Simulation summary

ZrS2 (R-3m) by hybrid DFT (HSE06) => theoretical bandgap energy 1.75 eV [observed: ZrS2 (P-3m1): band gap 1.68 eV (n-type)]
Ru9Pt (P-6m2), +3.6% [1-100]/[11-20] shear strain by DFT-PBEsol => theoretical bandgap energy 0.00 eV
RbZnAs (P6_3/mmc) by r²SCANh => theoretical bandgap energy 1.08 eV
CePd2Al3In5 (Cm), +1.5% (100) biaxial strain by HISS => theoretical bandgap energy 0.00 eV
HfNiSi3 (P2/m), -0.8% (100) biaxial strain by DFT (r2SCAN) => theoretical bandgap energy 0.00 eV
CsKIn2O2 (Cm) by DFT-PBEsol => theoretical bandgap energy 0.70 eV
MgGeO3 (R3) by hybrid DFT (HSE06) => theoretical bandgap energy 4.68 eV [observed: MgGeO3 (Pbca): optical gap 5.68 eV (polycrystal, 295 K, diffuse reflectance)]
BiS2 (C2/c) by DFT-PBEsol => theoretical bandgap energy 0.44 eV [observed: BiS2 (monoclinic high-pressure phase, C2/m): band gap 1.1 eV (powder, UV-Vis-NIR spectroscopy)]